Simulation summary

Measurements on Pd (Fm-3m) find a volume of 14.71 Å³/atom (diffraction). optB88-vdW predicts that Pd (R-3m) has a volume of 15.5 Å³ per atom. Experiment gives unstrained MgCO3 (R-3c) a volume of 9.32 Å³/atom (diffraction). PET-OMat-S (machine-learned potential) predicts that magnesite (magnesium carbonate) (biaxial ε∥ = -1.5%, (0001) plane) has a volume of 9.5 Å³ per atom. DFT (PBEsol) predicts that SnGe3Si6 (Imm2) (-3% biaxial strain in the (100) plane) has a volume of 21.2 Å³ per atom. SevenNet-l3i5 (machine-learned potential) gives the V-Pd-Pt compound VPd2Pt (P4/mmm, no. 123) (biaxial ε∥ = -2.4%, (100) plane) a volume of 14.7 Å³ per atom.